| compound | symmetry | system | experiment | method | remark | result |
|---|---|---|---|---|---|---|
| Cu2In3Sn | Cmmm, orthorhombic | - | - | DFT (r2SCAN) | - | volume 21.3 Å3/atom |
| Ti3VRh4 | I4/mmm, tetragonal | - | - | PET-OMat-S (machine-learned potential) | - | lowest q = 0 optical phonon frequency ν_opt (minus sign if imaginary) -83.81 cm^-1 |
| YMoN3 | Ama2, orthorhombic | - | - | DD-r²SCANH | - | absorption edge at α = 10 μm⁻¹ 2.928 eV; R(589 nm) 24.55 %; index of refraction at 589 nm 2.965; extinction coefficient at 589 nm 0.000; index of refraction at 193 nm 2.446; extinction coefficient at 193 nm 1.731 |
| Cd4Hg3S6Se | R3m | - | - | PET-OMat-S (machine-learned potential) | - | volume 27.0 Å3/atom |
| Au3AsS4 | I-42m, tetragonal | - | - | DFT (PBEsol) | - | volume 21.7 Å3/atom |
| NbPt3S4Se4 | P-6m2, hexagonal | - | - | r²SCAN+D3(BJ) | - | volume 20.0 Å3/atom |
| Ba2Ir3Pt | Cm, monoclinic | - | - | DFT (r2SCAN) | - | volume 20.6 Å3/atom |
| ordered W0.5Mo0.5S1.5Se0.5 | - | sheet, +1% in-plane uniaxial strain perpendicular to the shortest lattice vector | - | hybrid DFT (HSE06) | - | calculated minimum direct energy gap 2.100 eV; directionally averaged hole effective mass (harmonic mean) 0.431 m_e; E_strain 1.291 meV atom⁻¹; 2D uniaxial stress σ (positive in tension) 1.389 N/m |
| Ba2IrO4 | I4/mmm, tetragonal | +2% biaxial strain parallel to (001) | - | MN15-L | - | average DOS within approximately ±0.2 eV of the Fermi level 0.545 states/eV per atom |
| Sc3SnO2 | P63/mmc, hexagonal | - | - | r²SCAN+SOC | - | average DOS within approximately ±0.4 eV of the Fermi level 0.460 states/eV per atom |
| Mg5TaO6 | C2/m, monoclinic | - | - | MVS | doubtful: a missing or small moment may come from starting with too little spin, or none | calculated E_g 0.00 eV |
| KBa2O6Br | R-3 | - | - | revTPSS | - | effective mass of electrons 0.64 m_e |
| BiCrCl6 | C2, monoclinic | - | - | r²SCAN+rVV10 | - | E_form -1.38 eV per atom |
| V | Im-3m, cubic | +2.25% [111] uniaxial strain | unstrained V (Im-3m): volume 13.72 Å³/atom (diffraction) | DFT (PBEsol) | - | volume 13.0 Å3/atom |
| MoGa6 | Fm-3m, cubic | - | - | hybrid DFT (HSE06) | - | average DOS within approximately ±0.2 eV of the Fermi level 0.672 states/eV per atom |
| AlO | Imm2 | - | - | DFT (PBEsol) | - | bulk elastic modulus 106 GPa |
| Al3B3N4As2 | Amm2, orthorhombic | - | - | rev-vdW-DF2 | - | E_form -0.27 eV per atom |
| AuCl3 | P21/c, monoclinic | - | - | r²SCAN+D3(BJ) | - | maximum distance from Au to its first-shell neighbors 2.356 Å |
| GeSb2Te4 | I-4m2, tetragonal | - | GeSb2Te4 (layered tetradymite-like, R-3m): formation enthalpy -79.14 kJ/mol (298 K, silver-saturated, extrapolated from 455-505 K, EMF of galvanic cells) | DFT (PBEsol) | - | E_form -0.01 eV per atom |
| Bi3NbO7 | C2221 | +0.8% biaxial strain in the (010) plane | - | TM | doubtful | directionally averaged hole effective mass (harmonic mean) 1.244 m_e |
| BaMgSeSO8 | R3 | at 10 GPa | - | DFT (r2SCAN) | - | volume 11.6 Å3/atom |
| C6H4F8N2O6 | P-1, triclinic | - | volume 11.69 Å³/atom (293 K, diffraction) | r²SCAN+D3(BJ) | - | volume 10.5 Å3/atom |
| CsMg2Zn2Bi3 | R-3m, rhombohedral | - | - | PET-MAD-S 1.6 (machine-learned potential) | - | single-crystal elastic constant C44 15.93 GPa; ν_H 0.223; longitudinal sound velocity v_l (polycrystalline) 2.928 km/s; aggregate shear-wave velocity V_S 1.748 km/s; Debye characteristic temperature from elastic data 181.4 K |
| Mo3TaSe4Te4 | Pm, monoclinic | - | - | DFT (LDA) | - | calculated E_g 0.00 eV |